DFT results

With TASK, we obtain for tetragonal HfPbO₂S (P4/mmm, tetragonal) a calculated minimum direct band gap of 2.497 eV.
With GGA-PBE, we obtain for MgZnO2 (Pmm2) a volume per atom of 12 Å3/atom.
With MACE-MPA-0 (machine-learned potential), we obtain for Mn3AlGe (Pm-3m) (at 10 GPa) a volume per atom of 16 Å3/atom.
Calculations on tetragonal CoMn (P4/mmm, tetragonal) with MEAM (force field) yield a volume per atom of 11 Å3/atom.
Calculations on In4AlN5 (R3m) with PET-OMAD-S (machine-learned potential) yield an elastic modulus C44 of 46.32 GPa.
Calculations on tetragonal Ni₃Pt₃Fe₂ (P4mm, tetragonal) (under uniaxial strain of -1% in the [001] direction) with EAM (force field) yield an E(ε) − E(0) of 0.148 meV per atom and a uniaxial stress (tension positive) of -0.398 GPa.
With GGA-PBE, we obtain for Ca2AgGe (P4/mmm) a volumetric mass density of 4.403 g/cm3, an average distance from each atom to its closest neighbor of 3.173 angstrom, an a-axis lattice constant of 5.245 angstrom, a unit-cell edge length c of 3.573 angstrom and an average of the 10 shortest interatomic distances from the Ag site of 3.253 angstrom.
With rigid-ion Morse (force field), we obtain for orthorhombic TiFe₂O₅ (Cmc2₁, orthorhombic) (under uniaxial strain of -1.5% in the [100] direction) a volume per atom of 11 Å3/atom. In experiments on unstrained TiFe2O5 (C2/c), the volume is 10.43 Å³/atom (diffraction).
Calculations on wurtzite GaN (P63mc) with GFN1-xTB (tight binding) (remark: without LO-TO splitting) yield a top zone-centre optical mode of 461 cm⁻¹. Experiment gives it a highest zone-centre phonon of 692 cm⁻¹ (300 K, inelastic x-ray scattering).
With GGA-PBE, we obtain for rhombohedral ordered PbS₀.₅Se₀.₅ (R3̄m, rhombohedral) (under uniaxial strain of -1.5% in the [11̄00] direction) a frequency of the lowest Γ-point optical mode (negative values denote imaginary frequencies) of 32.71 cm⁻¹.
With rSCAN, we obtain for tetragonal AlGaCoPd (P4mm, tetragonal) (pressure: 8 GPa) a calculated bandgap of 0.0 eV.
Calculations on tetragonal B₄SbAs₂P (P4̄2m, tetragonal) with PET-OMat-S (machine-learned potential) yield a ΔE_f of 0.1 eV/atom.
With GGA-PBEsol, we obtain for trigonal Ca₂NF (P3̄m1, trigonal) (remark: without LO-TO splitting) a top zone-centre optical mode of 521 cm⁻¹.
With optB88-vdW, we obtain for tetragonal Zr₂SrCaO₆ (P4/mmm, tetragonal) a calculated minimum direct band gap of 3.504 eV.
Calculations on WPbSi2O8 (Pm) with HSE yield a calculated bandgap of 1.5 eV.
With GGA-PBEsol, we obtain for Pt2Mo-type Ni₂V (Immm, orthorhombic) a density of states within about 0.2 eV of the Fermi energy of 0.842 states/eV per atom and an average electron speed at the Fermi level of 3.528 10⁵ m/s.
Calculations on orthorhombic Na₂GeO₃ (Cmc2₁, orthorhombic) ((001) biaxial strain, ε = +1.5%) with HSE06@PBE yield a calculated bandgap of 4.8 eV.
Calculations on triclinic Fe₃Rb₂Cs₂O₅ (P1̄, triclinic) with PBE+U yield a largest atomic spin magnetic moment of 3.690 μ_B.
Calculations on an atomically thin sheet of ordered ZrS₀.₂₅Se₁.₇₅ (biaxial in-plane strain ε = +1.5%) with GGA-PBE yield a valence band maximum below the vacuum level of 5.8 eV.
With GGA-PBE, we obtain for hexagonal MgSi₃ (P6̄m2, hexagonal) (remark: doubtful) an average electron speed at the Fermi level of 10.87 10⁵ m/s.
With r²SCAN+rVV10, we obtain for orthorhombic Mo₃ReSe₈ (Imm2, orthorhombic) a density of states within about 0.4 eV of the Fermi energy of 0.233 states/eV per atom.
With GGA-PBEsol, we obtain for monoclinic MoNbTi₂S₈ (C2/m, monoclinic) a min. Nb–1NN distance of 2.443 angstrom and a longest center-to-vertex distance in the Nb coordination polyhedron of 2.443 angstrom.
Calculations on Ba3Zr2SnO9 (Cmmm) with SevenNet-l3i5 (machine-learned potential) yield a volume per atom of 15 Å3/atom.
With DFT-LDA, we obtain for VSnSe4 (P-3m1) (-3.6% biaxial strain in the (0001) plane) (remark: doubtful: the average over energy may be far from the value at the Fermi level itself, and can even change the other way) a density of states within about 0.2 eV of the Fermi energy of 0.441 states/eV per atom.